WC run on CrMn₂Fe [#225] (remark: doubtful: it includes the strain energy of another functional's geometry) finished: E_f = 0.13 eV atom⁻¹
LAK run on Hf₂Sn [#194] (remark: doubtful: it includes the strain energy of another functional's geometry) finished: E_f = -0.17 eV atom⁻¹
HSE06 run on VO₂ [#141] (remark: doubtful: it includes the strain energy of another functional's geometry) finished: E_f = -2.57 eV atom⁻¹; vs experiment: VO2 (P21/c): formation enthalpy = -713.8 kJ/mol (298 K, Kubaschewski thermochemical tables)
PBEsol+D3(BJ) run on Ga2AsSb [Aem2] (remark: doubtful: it includes the strain energy of another functional's geometry) finished: E_f = -0.15 eV atom⁻¹
SG4 run on MgY₂Zn₂Cd₂ [#2], ordered P-1 structure with 43% unlike-atom pairs (remark: doubtful: it includes the strain energy of another functional's geometry) finished: E_f = -0.29 eV atom⁻¹
r²SCAN+D3(BJ) run on Sc₃SnO₂ [#194] finished: E_f = -2.33 eV atom⁻¹
MS2 run on CoNi₂Li [#123] finished: E_f = 0.06 eV atom⁻¹
RPA@r²SCAN run on InS [#221] finished: E_f = -0.33 eV atom⁻¹; vs experiment: InS (Pnnm): formation enthalpy = -138.1 kJ/mol (298.15 K)
MS-PBEl run on Mg₃La₄Sn [#166] finished: E_f = -0.32 eV atom⁻¹
mBEEF run on IrAlF6 [R-3] finished: E_f = -2.55 eV atom⁻¹
HSE06 run on Pd₂Ag [#139] (remark: doubtful: it includes the strain energy of another functional's geometry) finished: E_f = -0.08 eV atom⁻¹
mBEEF run on HfAuB₄ [#191] finished: E_f = -0.07 eV atom⁻¹
PET-OMat-S (machine-learned potential) run on Mo₂CrRuN₄ [#164], ordered P-3m1 structure with 9% unlike-atom pairs finished: E_f = -0.17 eV atom⁻¹
r²SCAN+rVV10 run on In₂BPAs₂ [#6] (remark: doubtful: it includes the strain energy of another functional's geometry) finished: E_f = -0.01 eV atom⁻¹
HSE06 run on Pt₂CuAl [#47] finished: E_f = -0.84 eV atom⁻¹
PET-OMat-S (machine-learned potential) run on CoRu₂Ni [#123] finished: E_f = 0.17 eV atom⁻¹